Simulation summary

| formula | space group | case | theory | remark | result | experiment |
|---|---|---|---|---|---|---|
| Cd<sub>2</sub>SeS | P-4m2 | 2 + 2 superlattice | PET-OMat-S (machine-learned potential) | doubtful: the k-mesh, or the interpolation on it, may be too coarse | isotropic average of the lattice thermal conductivity tensor at 300 K 8.976 W/m-K; c-axis lattice thermal conductivity at 300 K 8.592 W/m-K; average lattice thermal conductivity of the isotopically pure crystal at 300 K 9.202 W/m-K | - |
| CsRb2AuC4N4 | Cc | - | HSE | - | CBM effective mass 1.31 m0 | - |
| SrTe<sub>2</sub> | C2/c | - | PBEsol+D3 | - | cell volume per atom 33.5 A^3/atom | - |
| CoPdSi | F-43m | - | SCAN | - | cell volume per atom 13.3 A^3/atom | - |
| GaMgTlCl<sub>6</sub> | P312 | on the lattice of TlMgInCl6 | r²SCAN | without LO-TO splitting | highest phonon wavenumber at q = 0 (without LO–TO splitting) 283 cm⁻¹ | - |
| In<sub>4</sub>AuNi<sub>3</sub> | Im-3m | - | HSE12 | without LO-TO splitting | highest phonon wavenumber at q = 0 (without LO–TO splitting) 199 cm⁻¹ | - |
| Ti2PdAu3 | P4mm | - | MACE-MPA-0 (machine-learned potential) | - | formation enthalpy -0.52 eV/atom | - |
| GeSi<sub>9</sub>C<sub>2</sub> | Pmm2 | +0.8% uniaxial strain along [100] | PET-MAD-S 1.6 (machine-learned potential) | - | lowest zone-centre optic mode frequency (negative when imaginary) 87.96 cm⁻¹ | - |
| NiPtO<sub>4</sub> | C2/m | - | r2SCAN+D3(BJ) | without LO-TO splitting | highest phonon wavenumber at q = 0 (without LO–TO splitting) 629 cm⁻¹ | - |
| Na2YBiTe4 | P2/m | -2% biaxial strain in the (100) plane | DSH | - | calculated min. direct gap 2.301 eV | - |
| Zn<sub>3</sub>V<sub>2</sub>Nb | C2/m | - | HSE | - | lowest zone-centre optic mode frequency (negative when imaginary) 143.0 cm⁻¹ | - |
| CdZnZrLu | I4/mmm | - | HSE12s | without LO-TO splitting | highest phonon wavenumber at q = 0 (without LO–TO splitting) 192 cm⁻¹ | - |
| MgSc<sub>2</sub>S<sub>4</sub> | R3m | - | HSE | - | calculated min. direct gap 2.637 eV | MgSc2S4 (Fd-3m): band gap 3.0 eV (powder, 300 K, optical) |
| In<sub>4</sub>Se<sub>3</sub>S<sub>3</sub> | Cm | - | PET-MAD-S 1.6+D3(BJ) (machine-learned potential) | - | largest normal-mode wavenumber at the simulation cell's Brillouin-zone center 300.0 cm⁻¹; In<sub>2</sub>S<sub>3</sub>–In<sub>2</sub>Se<sub>3</sub> mixing energy (Cm endmembers as reference) 5.521 meV atom⁻¹ | - |
| Cu<sub>2</sub>NiIr | Pmm2 | - | HSE | - | calculated electronic band gap 0.00 eV | - |
| boron nitride | F-43m | +2.4% uniaxial strain along [001] | HISS | - | lowest zone-centre optic mode frequency (negative when imaginary) 1079 cm⁻¹ | - |
| In<sub>4</sub>SbBi<sub>3</sub> | P-43m | - | PET-OMAD-S (machine-learned potential) | without LO-TO splitting | highest phonon wavenumber at q = 0 (without LO–TO splitting) 160 cm⁻¹ | - |
| ZrTeS<sub>4</sub> | P2/m | +5.4% shear strain between [100] and [010] | rVV10 | - | lowest zone-centre optic mode frequency (negative when imaginary) 38.59 cm⁻¹ | - |
| PtYLiSi | F-43m | - | GGA-PBEsol | - | cell volume per atom 16.2 A^3/atom | - |
| Sr2SeTe | R-3m | - | MACE-MPA-0+D3(BJ) (machine-learned potential) | - | formation enthalpy -1.95 eV/atom | - |
| lead monotelluride | P6<sub>3</sub>/mmc | - | HSE | - | calculated electronic band gap 0.40 eV | PbTe (rock salt, Fm-3m): band gap 0.32 eV (300 K) |
| WRu2 | P-1 | - | GGA-PBEsol | - | elastic Debye temperature θ<sub>D</sub> 386.9 K | - |
| AlB<sub>4</sub>N<sub>5</sub> | Imm2 | at 12 GPa | GGA-PBEsol | - | lowest zone-centre optic mode frequency (negative when imaginary) 291.1 cm⁻¹; isotropic average of the lattice thermal conductivity tensor at 300 K 245.5 W/m-K; average lattice thermal conductivity of the isotopically pure crystal at 300 K 280.1 W/m-K | - |
| AgNb<sub>5</sub> | Cmmm | -1.5% uniaxial strain along [100] | HSE | - | lowest zone-centre optic mode frequency (negative when imaginary) 99.41 cm⁻¹ | - |